Computed values

When an atomically thin sheet of arsenic(III) selenide (space group C2/m, no. 12) (1L) is calculated with LDA (remark: doubtful: it includes the strain energy of another functional's geometry), the E_f is -0.04 eV per atom. When Ti2Fe4InAs (space group R-3m, no. 166) is calculated with PBE, the unit-cell parameter a is 4.183 Å and the length of lattice vector c is 20.47 Å. When LuOF (space group R-3m) is calculated with PBEsol, the E_f is -3.86 eV per atom. We ran optB88-vdW on TaSnS3Se (space group Pm) and found that its E_f is -0.82 eV per atom. We ran PBEsol on scandium orthoaluminate (space group R3c, no. 161) and found that its orientationally averaged effective hole mass (harmonic average) is 1.066 m0. When ScNbO4 (space group Cmc21) is calculated with LDA (remark: doubtful), the orientationally averaged effective hole mass (harmonic average) is 1.534 m0. When F substituting for O (next to 5 Li and 1 Mo) in Li6GeMoO8 (space group P2) (6.25% F) is calculated with HSE06@PBE (remark: doubtful), the calculated largest energy gap near the Fermi level is 2.219 eV. We ran r2SCAN on the (010) facet of Ta2Mo3 (space group Fmmm, no. 69) (6.9 Å thick film) and found that its calculated E_g is 0.00 eV. We ran PBEsol on Fe_Co (site 1 of 2) in La2Co3 (space group Cmce, no. 64) (dopant: Fe, 16.7%) and found that its unit-cell parameter a is 4.665 Å, its cell length b is 10.09 Å, its length of lattice vector c is 7.758 Å, its ⟨d⟩ from the doped site to its 4 NNs is 2.349 Å and its relative change in volume per atom is 0.860 %. When 2H-carborundum (space group P6_3mc, no. 186) is calculated with HSE06@PBE, the calculated E_g is 3.24 eV. Experimentally, SiC (P63mc) has a band gap of 3.2 eV (2H). We ran PBEsol on Cl_C in zeta-Fe2N-type tungsten hemicarbide (1/8 substitution) and found that its DOS within ~0.4 eV of E_F is 0.490 states/eV per atom. When a film, in (0001) orientation, of dirhodium trisulfide (roughly 8 Å in thickness, outermost Rh sites occupied by Ir) is calculated with rSCAN, the ionization potential is 5.47 eV. When Na3YIn2S6 (space group C2/m, no. 12) is calculated with PET-OMAD-S (machine-learned potential), the E_f is -1.22 eV per atom. We ran r2SCAN on the (110) facet of zinc-blende Sn0.5Ge0.5 (4.3 Å layer with hydrogen surface passivation) and found that its calculated E_g^dir is 2.167 eV. When a neutral Li interstitial in galena (PbS) (space group Fm-3m) (32-atom cell, Pb-rich) is calculated with rSCAN, the defect formation energy is -0.22 eV. When CsCl-type ruthenium monoaluminide is calculated with PBEsol, the atomic volume is 13.2 Å3/atom. In experiments on it, the volume is 13.39 Å³/atom (diffraction).